DFT results

Formula; Space group; Case; Theory; Calculated minimum direct band gap [eV]; experimental value
beta-quartz SiO2; -; +4.5% uniaxial strain along [1-100]; PBE0@PBE; 8.475; unstrained SiO2 (P42/mnm): optical gap = 8.75 eV (single crystal, 290 K, optical absorption threshold)
NaBH4; P4_2/nmc; started as P-421c; LDA; 5.807; -
Na2Sn2O3; R-3m; -; LDA; 1.275; -
CdSnO3; C2/m; -3% biaxial strain in the (001) plane, other dimensions held; HSE06@PBE; 2.300; unstrained CdSnO3 (Pnma): band gap = 3.0 eV (powder)
In4AlGaSe3S3; Cm; -1% biaxial strain in the (001) plane; PBE+D3(BJ); 1.520; -
SnPtS4; P-3m1; -; rVV10; 1.296; -
Ga2Al2SnO8; C2/m; +2% biaxial strain in the (001) plane; PBEsol; 2.581; -
ilmenite-type ZnSnO3; R-3; -; r2SCAN; 1.941; optical gap = 3.7 eV (at an unstated temperature, by optical absorption)
Si2O3H2; R-3; -; r2SCAN; 7.010; -
TiWO5; Pmm2; -1.6% uniaxial strain along [010]; r2SCAN; 0.755; -
SrHF; F-43m; -; HSE06; 6.043; -
ordered ZnS0.5Se0.25Te0.25; Pmm2; -3% biaxial strain in the (010) plane; HSE06@PBE; 2.002; -